DFT results

KAl3(SO4)2(OH)6 [R-3m] was studied in r2SCANh, where its theoretical band gap E_g equals 7.56 eV.

In₄Se₃ [Pnnm] was studied in optB88-vdW, where its theoretical band gap E_g equals 0.11 eV. Measurements on In4Se3 (Pnnm) find a band gap of 0.65 eV.

Within LC-ωPBE, Sc₂Cu₂Sr₃O₅S₂ [I4/mmm] (based on the r2SCAN crystal structure) is found to have a theoretical band gap E_g of 8.06 eV. When it is measured, the band gap is 3.14 eV (undoped).

Pt₂Er [Fd3̄m] was studied in vdW-DF3-opt2, where its volume equals 18.3 Å3/atom. Measurements on Pt2Er (Fd-3m) find a volume of 18.11 Å³/atom (diffraction).

skutterudite Ru₄LaSb₁₂ was studied in revPBE, where its formation enthalpy equals -0.33 eV per atom.

Within HSE06 hybrid DFT, RbCaF3 [Pm-3m] is found to have a cell parameter a of 4.480 Å. Experiment gives it a = 4.452 Å.

Within HSE06+D3, rhombohedral B₄C [R3̄m] is found to have an ε(0) of 8.1. Experiment gives B4C (R-3m) a static permittivity of 10 (rhombohedral).

NaCl-type NaI was studied in AM05, where its cell parameter a equals 6.513 Å. When NaI (Fm-3m) is measured, a = 6.46 Å (300 K).

Within rVV10, La₅Si₃ [I4/mcm] is found to have a spin magnetic moment of La of 0.00 μ_B.

sanbornite (BaSi₂O₅) was studied in HSE06 hybrid DFT, where its volume equals 15.3 Å3/atom. Experimentally, it has a volume of 15.05 Å³/atom (diffraction).

Within PBE+U, rock-salt SmTe [Fm-3m] (4f electrons in the valence) is found to have a formation enthalpy of -1.72 eV per atom.

B₂S₃-I was studied in LAK, where its theoretical band gap E_g equals 2.60 eV. Experiment gives B2S3 (phase not stated) a band gap of 3.7 eV.